Crystal  Symmetry  Case  experimental value  Method  Remark  Result
cubic YNp3H8  Pm-3m  -  -  PBEsol  doubtful: the average over energy may be far from the value at the Fermi level itself, and can even change the other way  density of states within about 0.4 eV of the Fermi energy 1.131 states/eV per atom
tetragonal BaSrMn2O5  P4/mmm  Ni substituting for Mn (Ni_Mn), substitution level 1/8  -  r2SCAN  not the ground state  lattice parameter along the a axis 3.896 Å; unit-cell parameter c 7.765 Å; mean distance between the dopant and its 5 nearest neighbours 2.023 Å; ΔV_atom/V_atom -1.151 %
monoclinic La3Pt2Ge4(010) surface  C2/m  film thickness 4.3 Å  -  MACE-MPA-0 (machine-learned potential)  -  E_surf 0.99 J/m2
In2AlP3  Pm  neutral P vacancy (site 6 of 6), 24-atom cell  -  r2SCAN  -  mean outward displacement of first-shell atoms from the defect site -0.056 Å; maximum host-atom displacement 0.518 Å
hexagonal Zr4InGeN2  P-6m2  -  -  HSE06  -  calculated band gap 0.00 eV
MgInAlSe4  I-4  Ge substituting for Al, 1 in 8  -  LDA  doubtful: it includes the strain energy of another functional's geometry  substitution energy E_sub 2.45 eV
monoclinic B6P3AsSb2  Cm  neutral As on the B site (As_B) (next to 1 P), relative to the pure elements, supercell of 36 atoms  -  PBEsol  -  ΔEf 3.17 eV
Ir5ZnAl4  P4/mmm  (110) surface, 8.4 Å film  -  r2SCAN  -  E_surf 2.33 J/m2
cubic Ti3Cu  Pm-3n  neutral Ti monovacancy (V_Ti), 32-site supercell  -  r2SCAN  -  mean outward displacement of first-shell atoms from the defect site -0.047 Å; maximum host-atom displacement 0.487 Å
CuMgP2O7  C2/c  -  -  BEEF-vdW  -  maximum spin magnetic moment on a single atom 0.662 μB
tetragonal VRu4Ge3(100) surface  I4/mmm  film thickness 4.2 Å  -  PET-OMat-S (machine-learned potential)  -  E_surf 1.45 J/m2
orthorhombic Al2B3N5  Imm2  Ga substituting for B (Ga_B) (site 2 of 2), substitution level 1/15  -  r²SCAN+rVV10  -  substitution energy E_sub 1.43 eV
LaRhAl2  Cmcm  -  -  r²SCAN+SOC  -  calculated band gap 0.00 eV
tetragonal Rh4ZnGe2  P4/mmm  neutral Zn monovacancy (V_Zn), relative to the pure elements, supercell of 28 atoms  -  PET-OMat-S (machine-learned potential)  -  ΔEf 1.09 eV
Pt3ZnPb2  Cmcm  -  -  PBEsol  -  volume per atom 19.7 A^3/atom
fergusonite LaNbO4  C2/c  Sc substituting for La, 25% Sc  undoped LaNbO4 (monoclinic fergusonite, C2/c): band gap 4.35 eV (powder, UV-vis diffuse reflectance)  r²SCAN+D3(BJ)  -  calculated largest Eg near the Fermi energy 3.995 eV; calculated electronic gap between occupied and empty levels 3.995 eV